DFT results

Mo (Im-3m), (110) surface, 20.1 Å film | PBE | work function: 4.58 eV [measured: work function = 4.95 eV ((110) face)]
(110)-oriented CsCl-type ScAg surface, 12.0 Å thick | r2SCAN+rVV10 | work function: 3.78 eV
(100)-oriented ZrTiGe2Si2 surface (C2), 4.4 Å thick | LDA | work function: 4.36 eV
molybdenum digermanide (MoGe2), film, in (001) orientation,, ca. 12 Å thick, outermost germanium exchanged for silicon | PBEsol+SOC | work function: 4.46 eV